* orthorhombic CaBr2, (100) plane strained biaxially by +2.4%: PBE+SOC effective mass of electrons 0.80 m0
* hexagonal SnAlCr4C2 (P-6m2): revTPSS density of states N(E) averaged over approximately EF ± 0.2 eV 0.881 states/eV per atom, spin polarization near the Fermi level -14.77 %, largest single-site spin moment (m_max) 0.778 Bohr magnetons
* monoclinic Sn6C5 (C2/m), shear strain of +4.5% between the [010] and [001] directions: PBEsol avg. NN distance rNN 2.337 Å, min. C–1NN distance 2.322 Å, distance from C to its farthest first-shell neighbor 2.477 Å
* Nb2Se3Te (P-3m1), P-3m1 order with 5% unlike pairs: PBE (remark: doubtful: it includes the strain energy of another functional's geometry) formation energy from the elements -0.7 eV per atom
* tetragonal Th3Si2 (P4/mbm), (100) plane strained biaxially by -1%: PBEsol average volume per atom 24 Å^3/atom [expt.: unstrained Th3Si2 (P4/mbm): volume 25.50 Å³/atom (diffraction)]
* monoclinic Ti3TaSi4 (Pm): PET-OMAD-S (machine-learned potential) Voigt–Reuss–Hill shear modulus 102.0 GPa, polycrystalline Young's modulus (Hill) 251.3 GPa
* sinoite (Si2N2O): HSE06@PBE computed band gap Eg 6.5 eV
* rhombohedral Ni3Co2Si10 (R-3m), (0001) plane strained biaxially by +1.6%: SevenNet-l3i5 (machine-learned potential) average volume per atom 13 Å^3/atom
* orthorhombic TaScBa2O6 (Pmm2): LAK effective mass of electrons 0.52 m0
* monoclinic MoWO6 (P2_1), [100] axis strained uniaxially by +1.5%: r²SCAN (remark: doubtful: the cells may differ in a second way, such as a distortion that only some of them made, so their differences needn't come from the stated change) orientationally averaged effective hole mass (harmonic average) 1.669 m0, strain energy 0.116 meV atom⁻¹
* tetragonal Be2PbGe2 (P4/nmm), [100] axis strained uniaxially by +4.5%: LDA strain energy 5.166 meV atom⁻¹, axial stress under uniaxial loading (tensile positive) 2.356 GPa
* hexagonal PdS2 (P6_3/mmc): PBE (remark: doubtful) density of states N(E) averaged over approximately EF ± 0.2 eV 0.309 states/eV per atom
* MoVB2 (I41md): r²SCAN density of states N(E) averaged over approximately EF ± 0.2 eV 0.411 states/eV per atom
* cubic PdLiMg2 (Fm-3m): WC formation energy from the elements -0.5 eV per atom
* orthorhombic Fe2SrOS2 (Pmmn): SevenNet-0 (machine-learned potential) average volume per atom 21 Å^3/atom
* tetragonal ZnCd2Pt (P4/mmm): PBE density of states N(E) averaged over approximately EF ± 0.2 eV 0.340 states/eV per atom, ⟨vF⟩ 9.758 10⁵ m/s
* rutile SnO2 (P42/mnm), +2% biaxial strain in the (001) plane: PBE computed lowest direct bandgap 0.498 eV [expt.: unstrained SnO2 (tetragonal, P42/mnm): band gap 3.6 eV]
* orthorhombic V2WHfO8 (Cmmm), ↑↓↑↓ spin stacking of (001) planes: PBE average volume per atom 11 Å^3/atom
* C (R-3m), -1.6% biaxial strain in the (0001) plane: GFN1-xTB (tight binding) strain energy 21.57 meV atom⁻¹, average in-plane stress (σxx + σyy)/2 (tensile > 0) -25.75 GPa
* Si2CGe (Pmm2): r²SCAN lowest zone-center optical phonon frequency (negative if imaginary) 168.4 cm^-1
* trigonal Ti4SSe7 (P3m1): GFN1-xTB (tight binding) (remark: doubtful: it relaxed to a cell whose proportions differ from the given one's by over 8%) lowest zone-center optical phonon frequency (negative if imaginary) -45.64 cm^-1
* MgB2Cl8 (P-3m1): PBE+D3(BJ) average volume per atom 25 Å^3/atom
* rhombohedral TiNaNBr (R3m): r²SCAN ⟨vF⟩ 2.530 10⁵ m/s, largest single-site spin moment (m_max) 0.867 Bohr magnetons
* orthorhombic Ti2PbSrO6 (Pmm2), [010] axis strained uniaxially by +2.4%: PBE (remark: doubtful) orientationally averaged effective hole mass (harmonic average) 1.465 m0
* monoclinic Mo3W5 (P2), at p = 4 GPa: r²SCAN distance from Mo to its farthest first-shell neighbor 2.732 Å, volume change -1.279 %
* hexagonal Na3Sb (P63/mmc), +1% uniaxial strain along [1-100]: PBEsol (remark: without LO-TO splitting) highest-frequency Γ mode without LO–TO splitting 204 cm^-1
* wurtzite CdS (P6_3mc): MACE-MPA-0 (machine-learned potential) lowest zone-center optical phonon frequency (negative if imaginary) 40.05 cm^-1
* W2Mo2STe7 (Pm), -2% uniaxial strain along [100]: LDA (remark: doubtful) effective mass of electrons 0.50 m0
* monoclinic Lu4S5O (Cm): PBE orientationally averaged effective hole mass (harmonic average) 0.490 m0
* monoclinic Sn11Si (Cm): PBE theoretical density 5.234 g/cm^3, avg. NN distance rNN 2.797 Å, lattice parameter a 24.05 Å, cell length b 4.646 Å, lattice parameter c 8.028 Å, conventional-cell β 109.3 deg
* trigonal GaScN2 (P3m1): SevenNet-0 (machine-learned potential) bulk modulus 143 GPa
* orthorhombic Ni4PbSrO6 (Cmmm): PBE theoretical density 6.272 g/cm^3, avg. NN distance rNN 2.003 Å, lattice parameter a 3.769 Å, cell length b 11.53 Å, lattice parameter c 7.625 Å, average Ni-site bond length (4 nearest neighbors) 1.887 Å